Computed values

Task: estimate the rev-vdW-DF2 result for trigonal Ge2Sc2Se5 (P-3m1).
Answer: directional harmonic mean hole mass ⟨1/mh*⟩⁻¹ 0.732 m0

Task: estimate the GGA-PBEsol result for orthorhombic GeSi5Sn2 (Pmm2).
Answer: ΔHf 0.1 eV/atom

Task: estimate the r²SCAN result for rhombohedral C2LaNb (R-3m) (remark: doubtful: it includes the strain energy of another functional's geometry).
Answer: ΔHf -0.3 eV/atom

Task: estimate the GGA-PBEsol result for anti-CdI2-type tantalum hemicarbide (under biaxial strain of -1.5% in the (0001) plane).
Answer: lowest ω_opt(Γ) (< 0 if imaginary) 131.7 1/cm

Task: estimate the GGA-PBE result for rhombohedral Li2NbO6Ta (R3) (strained +1.2% in shear between [0001] and [1-100]).
Answer: total energy per atom referenced to zero strain 0.082 meV per atom and shearing stress 0.174 GPa

Q: What does r²SCAN give for Ga2In3As5 (R3m)?
A: The atomic volume is 26 Å³/atom.

Task: estimate the r²SCAN result for orthorhombic Br3Cu2Tl (Cmcm).
Answer: electron band mass 0.55 m0

Task: estimate the GGA-PBEsol result for monoclinic Hf2Si4TiV (Pm).
Answer: ΔHf -0.7 eV/atom

Task: estimate the revPBE result for trigonal Ag3KO2 (P-3m1).
Answer: electron band mass 1.57 m0

Q: What does PBE0@PBE give for tetragonal LiAlTe2 (lithium aluminum telluride) (I-42d)?
A: The theoretical energy band gap is 3.7 eV.

Q: What does r²SCAN give for HfWO5 (Pmm2) (+2% biaxial strain in the (001) plane)?
A: The maximum first-shell O–neighbour separation r_max is 2.176 Å and the strain component in the direction normal to (001) is -0.658 %.

Task: estimate the HSE06@PBE result for Ge3Hf3N8 (P-6).
Answer: theoretical energy band gap 2.8 eV

Task: estimate the GGA-PBE result for orthorhombic InNi2Sb (Pmma) (+2% axial strain in the [001] direction).
Answer: N(E) within ~0.2 eV of EF 0.468 states/eV per atom, total energy per atom referenced to zero strain 2.295 meV per atom and uniaxial stress σ (positive in tension) 1.972 GPa

Task: estimate the GFN1-xTB (tight binding) result for monoclinic GaIn4N6Y (Cm).
Answer: incompressibility 61 GPa

Q: What does GGA-PBEsol give for monoclinic OTa6 (C2/m) (under biaxial strain of -2% in the (001) plane)?
A: The theoretical energy band gap is 0.0 eV.

Task: estimate the r²SCAN result for monoclinic BiGe2Sb3Te8 (Cm) (at 3 gigapascals).
Answer: atomic volume 29 Å³/atom

Q: What does SCAN give for Au (gold)?
A: The N(E) within ~0.2 eV of EF is 0.274 states/eV per atom and the mean carrier speed at the Fermi energy is 13.90 10⁵ m/s.

Q: What does GGA-PBEsol give for trigonal BaCd2P2 (P-3m1) (under biaxial strain of +0.5% in the (11-20) plane)?
A: The directional harmonic mean hole mass ⟨1/mh*⟩⁻¹ is 0.141 m0.

Task: estimate the PBE+SOC result for a sheet of HfSe2.
Answer: theoretical Eg^dir 1.164 eV

Q: What does MACE-MPA-0 (machine-learned potential) give for orthorhombic HfS8Zr3 (Pmmm)?
A: The lowest ω_opt(Γ) (< 0 if imaginary) is -110.8 1/cm.

Task: estimate the GGA-PBEsol result for a 2D sheet of SSeW (-2% in-plane biaxial strain).
Answer: electron band mass 0.57 m0

Q: What does GGA-PBEsol give for orthorhombic C4CrMoW2 (Pmm2) (ordering with Pmm2 symmetry, 44% of pairs unlike)?
A: The atomic volume is 10 Å³/atom.

Q: What does GGA-PBE give for AgCuO4 (Amm2) (at 5 GPa)?
A: The atomic volume is 10 Å³/atom.

Q: What does DFT-LDA give for GdO (R3m)?
A: The maximum atom-resolved spin moment is 6.786 Bohr magnetons.

Task: estimate the PW91 result for monoclinic NiPtSi4Ti2 (Pm) (under biaxial strain of -1.6% in the (001) plane).
Answer: N(E) within ~0.2 eV of EF 0.404 states/eV per atom

Q: What does GGA-PBE give for monoclinic B6CrRe2Zr2 (C2/c)?
A: The atomic volume is 11 Å³/atom.

Task: estimate the PBE+D3(BJ) result for monoclinic S3Sb4Te3 (P2/m) (remark: without LO-TO splitting).
Answer: ω_max(Γ) 240 1/cm

Q: What does GGA-PBE give for Cs4PbCl6 (R-3c) (-1.6% biaxial strain in the (11-20) plane)?
A: The theoretical Eg^dir is 4.187 eV.
In the lab, unstrained Cs4PbCl6 (R-3c) shows an optical gap of 4.37 eV (optical absorption).

Task: estimate the GGA-PBE result for trigonal CdPbS2 (P3m1).
Answer: electron band mass 0.42 m0

Task: estimate the HSE06@PBE result for a 2D sheet of GeSb2Se2Te2 (uniaxial Δa/a0 = -0.75%, with a the shortest lattice vector).
Answer: theoretical Eg^dir 1.035 eV

Q: What does RPBE give for trigonal ClNNi2 (P3m1)?
A: The ΔHf is 0.1 eV/atom.

Task: estimate the PET-OMat-S (machine-learned potential) result for tetragonal Ni2Ta (I4/mmm).
Answer: atomic volume 13 Å³/atom
In the lab, it shows a volume of 13.23 Å³/atom (diffraction).